According to GGA-PBE, Sc3InN4 in P-43m (-0.5% biaxial strain in the (111) plane) has an a-axis length of 4.920 Å, a D_calc of 4.261 g/cm^3, an average nearest-neighbour interatomic distance of 2.119 Å, a shortest N–neighbor distance in the first coordination shell of 2.108 Å, a maximum first-shell bond length around nitrogen of 2.197 Å and a (111) out-of-plane strain of 0.405 %.
At the GGA-PBE level, AlBNP in Pm, No. 6 shows an a-axis length of 5.286 Å, a cell length b of 3.164 Å, a c lattice constant of 5.665 Å, a D_calc of 2.902 g/cm^3, an average nearest-neighbour interatomic distance of 1.772 Å and a conventional-cell β of 91.13 degrees.
At the GGA-PBE level, Au5Sn in R32 (-1.5% uniaxial strain along [1-100]) shows an a-axis length of 5.132 Å, a c lattice constant of 14.70 Å, a D_calc of 16.20 g/cm^3, an average nearest-neighbour interatomic distance of 2.928 Å, a shortest Sn–neighbor distance in the first coordination shell of 2.944 Å and a maximum first-shell bond length around tin of 3.013 Å. Experiment gives unstrained Au5Sn (ζ', hcp, R32) a density of 17.08 g/cm³. Experiment gives unstrained Au5Sn (R32) a = 5.092, c = 14.333 Å (diffraction).
According to rev-vdW-DF2, ordered WSe1.5Te0.5 in P3m1, No. 156 (under 8 GPa) has an a-axis length of 3.276 Å, a c lattice constant of 12.51 Å, a D_calc of 10.46 g/cm^3, an average nearest-neighbour interatomic distance of 2.553 Å, a shortest Te–neighbor distance in the first coordination shell of 2.694 Å and a maximum first-shell bond length around tellurium of 2.694 Å.
According to GGA-PBEsol, ordered In0.5Al1.5O3 in R3, No. 146 (biaxial ε∥ = -1.2%, (0001) plane) has an a-axis length of 4.905 Å, a c lattice constant of 13.43 Å, a D_calc of 5.197 g/cm^3, an average nearest-neighbour interatomic distance of 1.886 Å, a shortest In–neighbor distance in the first coordination shell of 2.054 Å and a maximum first-shell bond length around indium of 2.271 Å.
At the GGA-PBE level, Lu6Ni2Ga in Immm, No. 71 shows an a-axis length of 9.066 Å, a cell length b of 9.289 Å and a c lattice constant of 9.723 Å.
According to r²SCAN, ordered SnZr0.5Ti0.5O3 in Pmm2, No. 25 (+3% axial strain in the [010] direction) has an a-axis length of 3.953 Å, a cell length b of 8.083 Å, a c lattice constant of 4.339 Å, a D_calc of 5.659 g/cm^3, an average nearest-neighbour interatomic distance of 2.006 Å and a shortest O–neighbor distance in the first coordination shell of 1.726 Å.
According to GGA-PBEsol, GaAlO3 in R3 has an a-axis length of 4.911 Å, a c lattice constant of 13.83 Å, a D_calc of 4.990 g/cm^3, an average nearest-neighbour interatomic distance of 1.882 Å, a shortest Al–neighbor distance in the first coordination shell of 1.851 Å and a maximum first-shell bond length around aluminum of 2.009 Å.
At the GGA-PBEsol level, YNbO4 (yttrium niobate) in P2_1, No. 4 (biaxial ε∥ = -0.8%, (100) plane) shows an a-axis length of 5.190 Å, a cell length b of 5.135 Å, a c lattice constant of 5.291 Å, a D_calc of 5.846 g/cm^3, an average nearest-neighbour interatomic distance of 2.015 Å and a shortest Nb–neighbor distance in the first coordination shell of 1.928 Å. As measured, unstrained YNbO4 (β-fergusonite, C2/c) has a density of 5.57 g/cm³ (calculated from cell).
At the PBE+U level, Eu2GaAl2Ge4 in Cmce, No. 64 shows an a-axis length of 6.033 Å, a cell length b of 15.81 Å and a c lattice constant of 8.035 Å.
At the PBE+D3(BJ) level, ordered InTe0.5Se0.5 in R3m, No. 160 shows an a-axis length of 4.188 Å, a c lattice constant of 25.42 Å, a D_calc of 5.628 g/cm^3 and an average nearest-neighbour interatomic distance of 2.755 Å.
According to r²SCAN, InBiGaAlSb4 in Aem2, No. 39 (biaxial ε∥ = -2%, (100) plane) has an a-axis length of 9.302 Å, a cell length b of 8.897 Å, a c lattice constant of 12.99 Å, a D_calc of 5.605 g/cm^3, an average nearest-neighbour interatomic distance of 2.736 Å and a shortest Ga–neighbor distance in the first coordination shell of 2.668 Å.
According to GGA-PBE, GaAl2As3 in Cmcm, No. 63 (under 8 GPa) has an a-axis length of 4.014 Å, a cell length b of 22.85 Å, a c lattice constant of 5.377 Å, a D_calc of 4.694 g/cm^3, an average nearest-neighbour interatomic distance of 2.423 Å and a shortest Ga–neighbor distance in the first coordination shell of 2.438 Å.
At the GGA-PBEsol level, In2GaP3 in I-4m2, No. 119 shows an a-axis length of 4.046 Å, a c lattice constant of 17.26 Å, a D_calc of 4.612 g/cm^3, an average nearest-neighbour interatomic distance of 2.460 Å, a shortest Ga–neighbor distance in the first coordination shell of 2.396 Å and a maximum first-shell bond length around gallium of 2.396 Å.
According to GGA-PBEsol, ordered Sn0.25Si0.75 in R3m, No. 160 (biaxial ε∥ = -1.5%, (0001) plane) has an a-axis length of 3.974 Å, a c lattice constant of 40.01 Å, a D_calc of 3.696 g/cm^3, an average nearest-neighbour interatomic distance of 2.416 Å, a shortest Sn–neighbor distance in the first coordination shell of 2.512 Å and a maximum first-shell bond length around tin of 2.592 Å.
At the GGA-PBE level, HfTiVCo9 in R3m shows an a-axis length of 5.137 Å and a c lattice constant of 18.74 Å.
According to GGA-PBE, KLiTa2O6 in Amm2 has an a-axis length of 7.951 Å, a cell length b of 5.633 Å, a c lattice constant of 5.745 Å, a D_calc of 6.504 g/cm^3 and an average nearest-neighbour interatomic distance of 2.020 Å.
At the GGA-PBEsol level, Ti3PtSi4 in Pm shows an a-axis length of 4.927 Å, a cell length b of 3.717 Å, a c lattice constant of 6.349 Å, a D_calc of 6.443 g/cm^3, an average nearest-neighbour interatomic distance of 2.466 Å and a conventional-cell β of 91.43 degrees.
According to GGA-PBEsol, In2GaPAs2 in P3m1 has an a-axis length of 4.156 Å, a c lattice constant of 10.21 Å, a D_calc of 5.223 g/cm^3 and an average nearest-neighbour interatomic distance of 2.506 Å.
At the r²SCAN level, InGa2AlSb4 in R3m (+1.5% uniaxial strain along [0001]) shows an a-axis length of 4.407 Å, a c lattice constant of 44.00 Å, a D_calc of 5.173 g/cm^3, an average nearest-neighbour interatomic distance of 2.695 Å, a shortest Ga–neighbor distance in the first coordination shell of 2.672 Å and a maximum first-shell bond length around gallium of 2.695 Å.
At the GGA-PBE level, RuCoNi2Si8 in P2/m, No. 10 (biaxial ε∥ = -1.5%, (001) plane) shows an a-axis length of 6.824 Å, a cell length b of 3.770 Å, a c lattice constant of 6.665 Å, a D_calc of 5.165 g/cm^3, an average nearest-neighbour interatomic distance of 2.329 Å and a shortest Si–neighbor distance in the first coordination shell of 2.290 Å.
At the GGA-PBE level, ordered W0.25Mo0.75N in C2/m, No. 12 shows an a-axis length of 12.45 Å, a cell length b of 2.858 Å, a c lattice constant of 4.950 Å, a D_calc of 10.85 g/cm^3, an average nearest-neighbour interatomic distance of 2.174 Å and a conventional-cell β of 113.4 degrees.
According to GGA-PBE, Na2SeO in P-6m2 has an a-axis length of 4.302 Å, a c lattice constant of 9.870 Å, a D_calc of 2.958 g/cm^3, an average nearest-neighbour interatomic distance of 2.390 Å, a shortest Se–neighbor distance in the first coordination shell of 2.499 Å and a maximum first-shell bond length around selenium of 2.930 Å.
At the PBE+U level, Sr3V2O5F2 in I4/mmm shows an a-axis length of 3.975 Å and a c lattice constant of 21.38 Å.